Calculated properties

formula	symmetry	case	method	remark	result	experimental value
AlBP<sub>2</sub>	P3m1, No. 156	-	PET-MAD-S 1.6 (machine-learned potential)	-	formation energy -0.28 eV per atom	-
cubic ZrSrO<sub>3</sub>	-	-	PBEsol	-	calculated density 5.370 g/cm^3; ⟨d<sub>NN</sub>⟩ 2.233 angstrom; lattice parameter a 4.124 angstrom; average distance from the Zr site to its 6 nearest neighbors 2.062 angstrom	density = 5.48 g/cm³ (cubic perovskite, pycnometry), a = 4.154 Å (cubic perovskite, high-temperature phase, stable above 1360 K)
MnP<sub>4</sub>	I4/mmm, No. 139	I4/mmm starting geometry	PBEsol	not the ground state	average volume per atom 14.2 Å3/atom	MnP4 (P-1): volume = 14.61 Å³/atom (diffraction)
TaWMo2C4	P-6m2	-1.5% uniaxial strain along [1-100]	PBEsol	-	electronic DOS in a window of about ±0.2 eV centered on the Fermi energy 0.306 states/eV per atom; energy relative to the unstrained structure 1.175 meV atom⁻¹; uniaxial stress σ (positive in tension) -1.961 GPa	-